Computed values

Ba3Zr2SnO9 (P-3m1) was studied in rigid-ion Morse (force field), where its bulk modulus B equals 170 GPa. Within PET-MAD-S 1.6 (machine-learned potential), Nb2W2Mo (C2/m) is found to have a bulk modulus B of 171 GPa. Within PBE, LiSbTe2 (No. 164) is found to have a bulk modulus B of 31 GPa. Within MACE-MPA-0 (machine-learned potential), cadmium titanium tin oxide (Cd2TiSnO6) (No. 146) is found to have a bulk modulus B of 135 GPa. Within PBE, fcc Ir (Fm-3m) is found to have a bulk modulus B of 351 GPa. Measurements on it find a bulk modulus of 383 GPa (fcc, powder, 300 K, diamond-anvil cell x-ray diffraction). PdNiGeSi (Pmm2) was studied in MACE-MPA-0 (machine-learned potential), where its bulk modulus B equals 119 GPa. Within GFN1-xTB (tight binding), aluminum indium gallium arsenide (AlInGaAs3) (No. 1) is found to have a bulk modulus B of 40 GPa. ordered In0.5Al0.25Ga0.25As0.75Sb0.25 (No. 6) was studied in LDA, where its bulk modulus B equals 61 GPa. Within SevenNet-0 (machine-learned potential), A15 Ta3Au (Pm-3n) is found to have a bulk modulus B of 202 GPa. Within GFN1-xTB (tight binding), ordered AgBr0.25Cl0.75 (No. 215) is found to have a bulk modulus B of 40 GPa. Be2SiGeAs2P2 (P1) was studied in SevenNet-0 (machine-learned potential), where its bulk modulus B equals 69 GPa. Within PET-OMAD-S (machine-learned potential), Li3NbTe3S (No. 160) is found to have a bulk modulus B of 9 GPa. ordered Hf0.5Ti0.5Si2 (No. 13) was studied in SevenNet-0 (machine-learned potential), where its bulk modulus B equals 137 GPa. Within PET-OMat-S (machine-learned potential), PbCdSe2 (Pmn21) is found to have a bulk modulus B of 35 GPa. mercury zinc telluride (HgZn2Te3) (No. 156) was studied in PBEsol, where its bulk modulus B equals 47 GPa. Bi3SbSeS2Te3 (No. 8) was studied in PET-MAD-S 1.6+D3(BJ) (machine-learned potential), where its bulk modulus B equals 30 GPa.